{"formula": "ordered CsK0.5Rb0.5PtC2", "sg": "Cm, #8", "xc": "optB88-vdW", "calculated VBM–CBM gap [eV]": 1.19}
{"formula": "RhPt3Zn4", "sg": "P4/mmm", "case": "+1.5% shear strain between [100] and [001]", "xc": "DFT-PBEsol", "remark": "without LO-TO splitting", "ω_max(Γ) [cm^-1]": 238}
{"formula": "HfTaB4", "sg": "Pmmm, #47", "xc": "DFT-HSE06", "density of electronic states g(E) within roughly 0.2 eV on either side of the Fermi level [states/eV per atom]": 0.183, "isotropic shear modulus μ (Hill approximation) [GPa]": 240.9, "isotropic Young's modulus in the Voigt–Reuss–Hill (VRH) scheme [GPa]": 566.4, "ν_H": 0.176, "aggregate compressional wave velocity V_P [km s⁻¹]": 7.199, "transverse acoustic velocity v_T in polycrystalline form [km s⁻¹]": 4.515}
{"formula": "LiInO2", "sg": "R-3m", "xc": "v2-sregTM", "calculated VBM–CBM gap [eV]": 2.60, "experiment": "LiInO2 (tetragonal, I41/amd): band gap 4.0 eV (powder, UV-vis diffuse reflectance)"}
{"formula": "Pb5C2Ge3", "sg": "Cm", "xc": "DFT-r2SCAN", "density of electronic states g(E) within roughly 0.2 eV on either side of the Fermi level [states/eV per atom]": 0.131}
{"formula": "ordered Al0.25In0.75Sb", "sg": "P-43m, #215", "xc": "DFT-PBEsol", "ΔE_f [eV per atom]": -0.08}
{"formula": "LiPr2O3H", "sg": "Immm, #71", "xc": "DFT-r2SCAN", "volume [Å^3/atom]": 11.7}
{"formula": "hexagonal GST147", "sg": "P-3m1, #164", "case": "+2.4% uniaxial strain along [1-100], other dimensions held", "xc": "r2SCAN+rVV10", "average nearest-neighbor distance [Å]": 3.014, "minimum first-shell coordination distance d_min of Sb [Å]": 2.998, "maximum distance from Sb to its first-shell neighbors [Å]": 3.194}
{"formula": "KSrBiBr6", "sg": "P312", "xc": "DFT-PBEsol", "remark": "without LO-TO splitting", "ω_max(Γ) [cm^-1]": 157}
{"formula": "W2Al", "sg": "I4/mcm, #140", "xc": "DFT-HSE06", "bulk modulus K [GPa]": 258}
{"formula": "Sc3Sb2Te", "sg": "P-3m1", "xc": "DFT-HSE06", "calculated VBM–CBM gap [eV]": 0.00}
{"formula": "Ta2ZnAl", "sg": "Amm2, #38", "xc": "DFT-r2SCAN", "maximum distance from Ta to its first-shell neighbors [Å]": 3.015}
{"formula": "ScNi4In", "sg": "Cmmm, #65", "xc": "HSE03", "volume [Å^3/atom]": 14.4}
{"formula": "Sc2InBN4", "sg": "R3m, #160", "xc": "DFT-PBEsol", "ΔE_f [eV per atom]": -0.58}
{"formula": "LuInGa", "sg": "P-6m2, #187", "xc": "DFT-PBEsol", "remark": "without LO-TO splitting", "ω_max(Γ) [cm^-1]": 200}
{"formula": "AlGaS2F2", "sg": "Pm", "xc": "HSE06+D3", "remark": "doubtful: two programs disagree under rVV10", "average nearest-neighbor distance for gallium atoms [Å]": 1.762}